| Crystal | Space group | Theory | net spin moment [μB per atom] | measured |
|---|---|---|---|---|
| Ir2NbVO8 | Pmmm | r2SCAN meta-GGA | 0.1 | - |
| CaCu5-type LaCo5 | P6/mmm | DFT (PBE) | 1.1 | net moment 1.41 μB/atom (at 4.2 K, by magnetisation measurements) |